How well do first-principles methods describe Na3Li3Fe2F12 (Ia-3d)?

Volume: calculated: r2SCAN+U 11.66 Å³/atom; r2SCAN meta-GGA 11.63 Å³/atom | lab: 11.88 Å³/atom (diffraction); 11.90 Å³/atom (diffraction)
Density: calculated: r2SCAN+U 3.06 g/cm³; r2SCAN meta-GGA 3.07 g/cm³ | lab: 2.995 g/cm³ (garnet, powder, experimental density, not X-ray)